- Zn5S2Se2Te (space group R3m), +1.5% biaxial strain in the (10-10) plane: r²SCAN+D3(BJ) calculated smallest direct gap 0.631 eV
- Ag<sub>2</sub>CdGeTe<sub>4</sub> (space group I-4, No. 82): SCAN (remark: doubtful: the gap is so narrow that the bands may be crossed or inverted) calculated smallest direct gap 0.134 eV
- PdPbF<sub>6</sub> (space group R-3m, No. 166): PBEsol0 calculated smallest direct gap 4.285 eV
- PbWO4 (space group Cmcm): HSE calculated smallest direct gap 2.449 eV, hole mass (harmonic mean over directions) 0.871 m_e [experiment: PbWO4 (I41/a): optical gap = 4.2 eV (room-temperature reflectance maximum)]
- CdPb<sub>5</sub>Se<sub>6</sub> (space group C2/m, No. 12): HSE calculated smallest direct gap 1.247 eV
- Pb<sub>2</sub>Cd<sub>2</sub>S<sub>3</sub>Te (space group Pm, No. 6), +1.5% uniaxial strain along [010]: HISS calculated smallest direct gap 2.390 eV, energy relative to the unstrained cell 0.811 meV/atom, uniaxial stress, positive in tension 0.566 GPa
- CaY2TiO6 (space group R3), on the lattice of CaIn2TiO6: GW (G0W0 from HSE06) calculated smallest direct gap 6.443 eV
- GaAl<sub>2</sub>As<sub>3</sub> (space group C222<sub>1</sub>, No. 20), on the lattice of GaAl2P3: HSE calculated smallest direct gap 1.897 eV
- Cd<sub>4</sub>HgSeTe<sub>4</sub> (space group I-4, No. 82), +2.4% uniaxial strain along [110], other dimensions held: r²SCAN0+SOC calculated smallest direct gap 1.680 eV, energy relative to the unstrained cell 3.866 meV/atom, uniaxial stress, positive in tension 1.531 GPa
- Na<sub>2</sub>LiAsSe<sub>4</sub> (space group I-4, No. 82): CAM-B3LYP calculated smallest direct gap 4.741 eV
- copper(I) tetracyanoborate (space group P-43m, No. 215), -2.4% biaxial strain in the (001) plane, other dimensions held: HISS calculated smallest direct gap 5.722 eV
- gamma-InSe (space group R3m), -0.8% uniaxial strain along [11-20]: r²SCAN+D4 calculated smallest direct gap 0.877 eV [experiment: unstrained InSe (rhombohedral, R3m): smallest direct gap = 1.35 eV]
- Sr<sub>2</sub>Hf<sub>3</sub>O<sub>8</sub> (space group C2/m, No. 12): GW (G0W0 from HSE06) calculated smallest direct gap 6.815 eV
- PtF2Br2 (space group Cmmm): rVV10 (remark: doubtful: the gap is so narrow that the bands may be crossed or inverted) calculated smallest direct gap 0.410 eV
- ScGaCO (space group R-3m, No. 166), on the lattice of ScAlCO: HSE calculated smallest direct gap 2.373 eV
- Pb<sub>3</sub>SeTe<sub>2</sub> (space group P-3m1, No. 164): PBE0 calculated smallest direct gap 1.604 eV